rutile-type NiF₂ by DFT (LDA) -> largest on-site spin moment 1.485 Bohr magnetons; vs experiment: ordered moment = 1.96 μB (rutile with small orthorhombic distortion below TN, single crystal, for Ni, 10 K, high-energy nonresonant magnetic x-ray diffraction)
monoclinic O6 Si2 Sn1 (C2), -2.4% biaxial (001) strain at constant perpendicular cell length by revTPSS -> hole effective mass mh* harmonically averaged over directions 2.908 m0, strain energy per atom 5.207 meV/atom, average in-plane stress (σxx + σyy)/2 (tensile > 0) -1.580 GPa